At the DFT-PBEsol level, VFeCoSn in F-43m shows a theoretical VBM–CBM gap of 0.00 eV.

According to DFT-PBEsol, ordered In₀.₂₅Ga₀.₇₅P₀.₇₅Sb₀.₂₅ in No. 156 (remark: without LO-TO splitting) has an ω_max(Γ) of 361 cm⁻¹.

At the r²SCAN+rVV10 level, GeNa₂PbSe₂Te₂ in No. 42 shows a CBM effective mass of 0.41 m_e.

According to DFT-PBEsol, WAlO4 in Cmmm has an E_form of -2.52 eV atom⁻¹.

According to rev-vdW-DF2, LiZnSn in F-43m has a density of states N(E) averaged over approximately EF ± 0.2 eV of 0.388 states/eV per atom and a Fermi-surface average of vF of 11.07 10⁵ m/s.

According to evGW0@r²SCAN, ordered Cd₀.₇₅Zn₀.₂₅S₀.₅Te₀.₅ in No. 25 has a theoretical minimum vertical band gap of 1.582 eV.

At the CAM-B3LYP level, Ge₂S₇Sc₂ in No. 12 shows a theoretical VBM–CBM gap of 4.12 eV.

At the hybrid DFT (HSE06) level, CN₄Rb₄Si in No. 12 shows a theoretical VBM–CBM gap of 2.25 eV.

According to DFT-PBEsol, O₈PbSi₂Sn in No. 10 (remark: without LO-TO splitting) has an ω_max(Γ) of 854 cm⁻¹.

According to DFT (r2SCAN), CuNbZn₂ in No. 123 has a phonon contribution to the basal-plane electrical resistivity at 300 K of 7.706 uOhm cm, a c-axis electron-phonon resistivity at 300 K of 15.14 uOhm cm, a dimensionless electron–phonon coupling λel-ph of 0.297 and an electronic mean free path at T = 300 K of 12.03 nm.

Experimentally, unstrained CuInS2 (I-42d) has a highest zone-centre phonon of 328 cm⁻¹ (infrared spectroscopy). At the hybrid DFT (HSE06) level, CuAu-ordered CuInS₂ in No. 115 (+3% (110) biaxial strain, out-of-plane dimension fixed) (remark: without LO-TO splitting) shows an ω_max(Γ) of 284 cm⁻¹.

As measured, unstrained LuNbO4 (C2/c) has a static permittivity of 17.4 (ceramic, microwave frequency (GHz)). At the DFT-PBEsol level, fergusonite LuNbO4 in C2/c (+2.4% uniaxial strain along [100]) shows a total (electronic + ionic) dielectric constant of 22.3.

According to r²SCAN+D3(BJ), Cd2MgZn3O6 in P1 has an E_form of -1.68 eV atom⁻¹.

According to hybrid DFT (HSE06), KBeP in P-6m2 has a CBM effective mass of 0.49 m_e.

In the lab, unstrained CsNO3 (phase not stated) shows a static permittivity of 9.4 (single crystal, along a, 298 K, at 500 kHz). According to DFT-PBEsol, CsNO₃ in No. 59 (+2% (100) biaxial strain, out-of-plane dimension fixed) has a total (electronic + ionic) dielectric constant of 7.7.

At the DFT (r2SCAN) level, ilmenite-type CaO₃Sn shows a lowest q = 0 optical phonon frequency ν_opt (minus sign if imaginary) of 157.7 cm⁻¹, an average high-frequency dielectric constant of 3.579 and a zero-frequency electronic refractive index (directional average) of 1.892.

At the hybrid DFT (HSE06) level, TaNiSi in C2/m shows an E_form of -0.66 eV atom⁻¹.

At the hybrid DFT (HSE06) level, Ba₂BiO₆Sc in No. 148 (under biaxial strain of +2% in the (0001) plane) shows a theoretical VBM–CBM gap of 3.38 eV.

When Se (P3121) is measured, the band gap is 1.85 eV. At the vdW-DF level, Se in C2/m shows a theoretical VBM–CBM gap of 0.73 eV.

At the PET-MAD-S 1.6+D3(BJ) (machine-learned potential) level, CuF₂K in No. 122 (remark: without LO-TO splitting) shows an ω_max(Γ) of 361 cm⁻¹.

At the DFT (LDA) level, Ba₂NaO₄Sc in No. 123 (remark: doubtful) shows an average high-frequency dielectric constant of 4.809 and a zero-frequency electronic refractive index (directional average) of 2.193.

At the DFT-PBEsol level, HfPdTiZr in No. 99 shows an in-plane ρ0 × λ (⊥ c) of 10.81 10⁻¹⁶ Ω m², a Poisson's ratio (Voigt–Reuss–Hill average) of 0.327, a polycrystalline longitudinal sound velocity of 4.543 km/s, a transverse acoustic velocity vT in polycrystalline form of 2.301 km/s and a ΘD (elastic) of 290.9 K.

According to MACE-MPA-0 (machine-learned potential), ordered Ta₀.₅Nb₀.₅PtPd₄ in No. 12 has a volume per atom of 15.7 Å³/atom.

At the WC level, Cd₆Se₅Te in No. 157 shows a CBM effective mass of 0.04 m_e.